DFT results

## BN in #194
r²SCAN results
V/N: 9 Å³ per atom
lab value: volume 9.04 Å³/atom (diffraction)